Simulation summary

Pb2TiSnO6 in I4mm
functional: GGA-PBE
effective mass of electrons: 0.74 m_0

GaB2N2As in Cm, +2.4% biaxial strain in the (001) plane
functional: DFT-LDA
remark: doubtful
harmonic mean of the directional hole effective masses: 0.313 m_0

EuZnAlP2 in P2_1/m
functional: GGA-PBEsol
magnetization M: 1.40 μB per atom

PtAl3 in P4/mmm
functional: r2SCAN meta-GGA
atomic volume: 15.3 A^3/atom

PbSi7C8 in P3m1, at 10 GPa
functional: GFN1-xTB (tight binding)
calculated E_g (direct): 2.425 eV

WAsBr, two-dimensional structure, +1% biaxial strain in its plane
functional: PET-OMAD-S (machine-learned potential)
strain energy: 1.965 meV/atom
average in-plane stress (tensile positive): 1.011 N/m

ordered AlP0.5As0.5 in R-3m, +2% biaxial strain in the (0001) plane
functional: GGA-PBE
D(E) averaged from about 0.2 eV below to about 0.2 eV above E_F: 0.385 states/eV per atom
mean Fermi velocity ⟨v_F⟩: 6.635 10⁵ m/s
strain energy: 6.264 meV/atom
average in-plane stress (tensile positive): 2.704 GPa

Pd2RuPtSi8 in Pmm2
functional: revPBE
D(E) averaged from about 0.4 eV below to about 0.4 eV above E_F: 0.233 states/eV per atom

Al2B4N5As in Amm2
functional: PET-MAD-S 1.6+D3(BJ) (machine-learned potential)
formation enthalpy: -0.36 eV atom⁻¹

ordered Ge0.25Si0.75 in P3m1, -3% biaxial strain in the (0001) plane
functional: GGA-PBE
remark: without LO-TO splitting
highest Γ-point phonon frequency: 512 cm-1
experiment: Ge0.25Si0.75 (diamond-type random alloy, Fd-3m): highest zone-centre phonon = 502 cm⁻¹ (film, 300 K, Raman scattering)

K4HgAs2 in R-3m
functional: GGA-PBEsol
effective mass of electrons: 0.25 m_0

Sr2BiTaO6 in P4/mmm
functional: MACE-MPA-0 (machine-learned potential)
atomic volume: 15.6 A^3/atom